First-principles data

BaPtAs2O8 (C2/m, #12), Bi_As, 1 in 6 by DFT-r2SCAN -> theoretical maximum bandgap in the neighbourhood of the Fermi energy 1.222 eV, theoretical HOMO-LUMO gap 1.222 eV
Pb3Cd2S5 (C2/m, #12), neutral Cd_Pb (site 2 of 2), 30-atom cell by TPSSh -> theoretical maximum bandgap in the neighbourhood of the Fermi energy 1.848 eV, theoretical HOMO-LUMO gap 1.848 eV
Ga2AlBAs4 (P-42m, #111) by DFT-HSE06 -> theoretical maximum bandgap in the neighbourhood of the Fermi energy 1.177 eV, theoretical HOMO-LUMO gap 1.177 eV
YScO3 (R3) by DFT-HSE06 -> theoretical maximum bandgap in the neighbourhood of the Fermi energy 6.084 eV, theoretical HOMO-LUMO gap 6.084 eV [measured: YScO3 (amorphous): band gap 6.0 eV (film)]
Sn5O6 (P21/c, #14), F_O (site 2 of 3), 1 in 24 by DFT (LDA) (remark: doubtful: the moment doesn't fit the electron count, so bands are partly filled on this k-mesh) -> theoretical maximum bandgap in the neighbourhood of the Fermi energy 0.901 eV, theoretical HOMO-LUMO gap 0.000 eV
zinc blende CdSe (F-43m, #216), Te_Cd, 6.25% Te by DFT-r2SCAN -> theoretical maximum bandgap in the neighbourhood of the Fermi energy 0.682 eV, theoretical HOMO-LUMO gap 0.682 eV [measured: undoped CdSe (zincblende, F-43m): band gap 1.67 eV]
ZnSiN2 (I-42d, #122), Mg_Zn, 1 in 10 by DFT-HSE06 -> theoretical maximum bandgap in the neighbourhood of the Fermi energy 4.589 eV, theoretical HOMO-LUMO gap 4.589 eV
FrScSe2 (P63/mmc), Bi substituting for Se, 1 in 16 by DFT-HSE06 -> theoretical maximum bandgap in the neighbourhood of the Fermi energy 1.071 eV, theoretical HOMO-LUMO gap 0.000 eV
Zn2Si2P3As (C2), Sb substituting for As, 1 in 4 by DFT-HSE06 -> theoretical maximum bandgap in the neighbourhood of the Fermi energy 1.820 eV, theoretical HOMO-LUMO gap 1.820 eV
CoVO4 (C2/m, #12), Ti_V, 1 in 6 by DD-r2SCANH (remark: doubtful) -> theoretical maximum bandgap in the neighbourhood of the Fermi energy 1.695 eV
CaBiO3 (C2/c, #15), neutral v_O (site 2 of 3), 40-atom cell by DFT-HSE06 -> theoretical maximum bandgap in the neighbourhood of the Fermi energy 1.662 eV, theoretical HOMO-LUMO gap 1.662 eV
cubic NaO3Cl, Li_Na, 1 in 8 by HISS -> theoretical maximum bandgap in the neighbourhood of the Fermi energy 8.398 eV, theoretical HOMO-LUMO gap 8.398 eV
cinnabar-type HgO, Mn_Hg, 1 in 12 by BEEF-vdW (remark: doubtful: the moment doesn't fit the electron count, so bands are partly filled on this k-mesh) -> theoretical maximum bandgap in the neighbourhood of the Fermi energy 0.427 eV, theoretical HOMO-LUMO gap 0.000 eV [measured: undoped HgO (Pnma): band gap 2.2 eV]
Rb2AuBi (Cmcm, #63), Ba_Rb, 1 in 16 by DFT-HSE06 -> theoretical maximum bandgap in the neighbourhood of the Fermi energy 1.200 eV, theoretical HOMO-LUMO gap 0.000 eV
YInO3 (P63cm), Pb substituting for In, 1 in 6 by DFT-HSE06 -> theoretical maximum bandgap in the neighbourhood of the Fermi energy 1.383 eV, theoretical HOMO-LUMO gap 0.739 eV, total spin magnetic moment of the cell 1 Bohr magnetons, maximum atom-resolved spin moment 0.217 Bohr magnetons [measured: undoped YInO3 (P63cm): band gap 3.8 eV (powder, diffuse reflectance edge)]
CaOBr (C2/m, #12), neutral v_Ca, 24-atom cell by HSE06+D3(BJ) -> theoretical maximum bandgap in the neighbourhood of the Fermi energy 3.287 eV, theoretical HOMO-LUMO gap 0.274 eV, total spin magnetic moment of the cell 2 Bohr magnetons, maximum atom-resolved spin moment 0.350 Bohr magnetons
AlVO4 (C2/m) by DFT-r2SCAN -> theoretical maximum bandgap in the neighbourhood of the Fermi energy 2.632 eV, theoretical HOMO-LUMO gap 2.632 eV
BaIn2Te4 (P4/nbm, #125), neutral v_Te, 28-atom cell by DFT-HSE06 -> theoretical maximum bandgap in the neighbourhood of the Fermi energy 1.400 eV, theoretical HOMO-LUMO gap 1.400 eV
Sr3IrO6 (P21/c, #14) by DFT-HSE06 (remark: not the ground state) -> theoretical maximum bandgap in the neighbourhood of the Fermi energy 1.683 eV, theoretical HOMO-LUMO gap 1.683 eV, maximum atom-resolved spin moment 1.475 Bohr magnetons
ScBi4SbTe9 (Cm), Ge substituting for Bi (site 3 of 4), 1 in 12 by TM -> theoretical maximum bandgap in the neighbourhood of the Fermi energy 0.790 eV, theoretical HOMO-LUMO gap 0.000 eV
CaAg2SnS4 (I-42m) by DFT-HSE06 -> theoretical maximum bandgap in the neighbourhood of the Fermi energy 2.116 eV, theoretical HOMO-LUMO gap 2.116 eV
AgNCO (P21/m, #11), Ge_Ag, 1 in 8 by DFT-r2SCAN -> theoretical maximum bandgap in the neighbourhood of the Fermi energy 1.192 eV, theoretical HOMO-LUMO gap 0.387 eV
Ga7SeN8 (Cm), far pair by GW (G0W0 from r2SCAN) -> theoretical maximum bandgap in the neighbourhood of the Fermi energy 1.655 eV, theoretical HOMO-LUMO gap 1.655 eV
Ga5Al2Sb7 (I-4m2), Sn substituting for Sb (site 4 of 4), 7.14% Sn by DFT-HSE06 -> theoretical maximum bandgap in the neighbourhood of the Fermi energy 0.798 eV, theoretical HOMO-LUMO gap 0.000 eV
RbPO3 (P21/c), Cs substituting for Rb, 1 in 8 by DFT-HSE06 -> theoretical maximum bandgap in the neighbourhood of the Fermi energy 6.974 eV, theoretical HOMO-LUMO gap 6.974 eV
Mg2SiO4 (P-3m1, #164) by PBEsol+U -> theoretical maximum bandgap in the neighbourhood of the Fermi energy 4.754 eV, theoretical HOMO-LUMO gap 4.754 eV [measured: Mg2SiO4 (forsterite, Pnma): band gap 8.7 eV (300 K, normal-incidence specular reflectance)]
SiC2N4 (Pn-3m, #224), Ir_Si, 1 in 8 by DFT-r2SCAN -> theoretical maximum bandgap in the neighbourhood of the Fermi energy 2.837 eV, theoretical HOMO-LUMO gap 0.000 eV
Ge11Si (C2, #5), As_Si, 1 in 4 by r2SCAN+rVV10 -> theoretical maximum bandgap in the neighbourhood of the Fermi energy 0.420 eV, theoretical HOMO-LUMO gap 0.000 eV
PtTeCl2, 2D slab by DFT-r2SCAN -> theoretical maximum bandgap in the neighbourhood of the Fermi energy 1.766 eV, theoretical HOMO-LUMO gap 1.766 eV
FrPbF3 (R3c, #161), Ga_Pb, 1 in 6 by DFT-PBEsol (remark: doubtful: the moment doesn't fit the electron count, so bands are partly filled on this k-mesh) -> theoretical maximum bandgap in the neighbourhood of the Fermi energy 2.664 eV, theoretical HOMO-LUMO gap 0.000 eV
In4Ga3Sb7 (I-4m2, #119) by PBE0-1/3+SOC -> theoretical maximum bandgap in the neighbourhood of the Fermi energy 1.059 eV, theoretical HOMO-LUMO gap 1.059 eV
Pb3Sn3SSe5 (P3m1, #156) by DFT-r2SCAN -> theoretical maximum bandgap in the neighbourhood of the Fermi energy 0.303 eV, theoretical HOMO-LUMO gap 0.303 eV